Calculated properties

When PdS2 (#61) (+1% (001) biaxial strain) is calculated with PBE+D3(BJ), the lattice constant a is 5.565 Å, the lattice constant b is 5.632 Å, the lattice constant c is 6.918 Å, the density is 5.224 g/cm³, the mean distance to the nearest neighbour is 2.165 Å and the shortest distance from Pd to its first shell of neighbours is 2.354 Å. As measured, PdS2 (Pbca) has a = 5.46, b = 5.541, c = 7.531 Å (powder, on the paper's own axes). As measured, unstrained PdS2 (orthorhombic, Pbca) has a density of 4.71 g/cm³.
When Na3BiMn2O6 (#70) is calculated with PBE+U, the lattice constant a is 6.641 Å, the lattice constant b is 9.339 Å and the lattice constant c is 19.57 Å.
We ran r²SCAN on Au2NiSn (#225) and found that its lattice constant a is 6.463 Å, its density is 14.06 g/cm³ and its mean distance to the nearest neighbour is 2.799 Å.
When BaSrHf2O6 (#123) (+2% (001) biaxial strain) is calculated with GGA-PBE, the lattice constant a is 4.268 Å, the lattice constant c is 8.297 Å, the density is 7.446 g/cm³, the mean distance to the nearest neighbour is 2.274 Å, the shortest distance from O to its first shell of neighbours is 2.050 Å and the longest distance from O to its first shell of neighbours is 2.134 Å.
When CoPd (#156) (+0.75% axial strain in the [1-100] direction) is calculated with GGA-PBEsol, the lattice constant a is 2.658 Å, the lattice constant c is 16.76 Å, the density is 10.76 g/cm³, the mean distance to the nearest neighbour is 2.537 Å, the shortest distance from Pd to its first shell of neighbours is 2.574 Å and the longest distance from Pd to its first shell of neighbours is 2.816 Å.
When CdSnS3 (#160) (+1.5% axial strain in the [1-100] direction) is calculated with PBE+D3(BJ), the lattice constant a is 3.881 Å, the lattice constant c is 25.18 Å, the density is 5.018 g/cm³, the mean distance to the nearest neighbour is 2.562 Å, the shortest distance from S to its first shell of neighbours is 2.455 Å and the longest distance from S to its first shell of neighbours is 3.216 Å.
When Gd2Mo4Si5 (#72) is calculated with PBE+U, the lattice constant a is 8.052 Å, the lattice constant b is 17.10 Å and the lattice constant c is 5.292 Å.
We ran LDA on Ag2Au2PF (#99) (under 10 GPa pressure) and found that its lattice constant a is 3.799 Å, its lattice constant c is 6.175 Å, its density is 12.29 g/cm³, its mean distance to the nearest neighbour is 2.355 Å and its mean distance from the Au site to its 12 nearest neighbours is 2.718 Å.
When orthorhombic SiSe2 (+1.5% (100) biaxial strain) is calculated with r²SCAN+D3(BJ), the lattice constant a is 5.890 Å, the lattice constant c is 5.927 Å, the density is 3.607 g/cm³, the mean distance to the nearest neighbour is 2.287 Å, the shortest distance from Si to its first shell of neighbours is 2.287 Å and the longest distance from Si to its first shell of neighbours is 2.287 Å. Measurements on SiSe2 (Ibam) find a = 6.003 Å (quoted from Pearson's Handbook, on the paper's own axes). Measurements on unstrained SiSe2 (Ibam) find a density of 3.65 g/cm³.
When α-LiFeO2-type LiInO2 is calculated with GGA-PBEsol, the lattice constant a is 4.339 Å, the lattice constant c is 9.269 Å, the density is 5.852 g/cm³, the mean distance to the nearest neighbour is 2.174 Å, the shortest distance from In to its first shell of neighbours is 2.174 Å and the longest distance from In to its first shell of neighbours is 2.179 Å. In the lab, LiInO2 (I41/amd) shows a = 4.316, c = 9.347 Å (tetragonal, α-LiFeO2 type, X-ray diffraction).
We ran GGA-PBE on TaNbC2 (R-3m) (-1.5% biaxial strain in the (0001) plane) and found that its lattice constant a is 3.120 Å, its lattice constant c is 15.70 Å, its density is 11.21 g/cm³, its mean distance to the nearest neighbour is 2.221 Å, its shortest distance from Ta to its first shell of neighbours is 2.215 Å and its longest distance from Ta to its first shell of neighbours is 2.215 Å.
When VSiC2 (#156) (-0.8% (0001) biaxial strain) is calculated with GGA-PBEsol, the lattice constant a is 3.082 Å, the lattice constant c is 10.40 Å, the density is 3.999 g/cm³, the mean distance to the nearest neighbour is 1.892 Å, the shortest distance from V to its first shell of neighbours is 1.910 Å and the longest distance from V to its first shell of neighbours is 1.999 Å.
We ran GGA-PBEsol on AsTaO4 (Cmmm) and found that its lattice constant a is 6.738 Å, its lattice constant b is 6.906 Å, its lattice constant c is 3.107 Å, its density is 7.347 g/cm³ and its mean distance to the nearest neighbour is 2.003 Å.
We ran GGA-PBEsol on Bi3Sb (#160) and found that its lattice constant a is 4.479 Å, its lattice constant c is 23.03 Å, its density is 9.321 g/cm³, its mean distance to the nearest neighbour is 3.041 Å, its shortest distance from Sb to its first shell of neighbours is 3.014 Å and its longest distance from Sb to its first shell of neighbours is 3.377 Å.
We ran GGA-PBEsol on Ti4C3N (Pm-3m) and found that its lattice constant a is 4.269 Å, its density is 5.155 g/cm³ and its mean distance to the nearest neighbour is 2.134 Å.
We ran GGA-PBE on ReFeAs (#189) (under 2.5 GPa pressure) and found that its lattice constant a is 5.896 Å, its lattice constant c is 3.904 Å, its density is 13.43 g/cm³, its mean distance to the nearest neighbour is 2.329 Å, its shortest distance from Fe to its first shell of neighbours is 2.241 Å and its longest distance from Fe to its first shell of neighbours is 2.889 Å.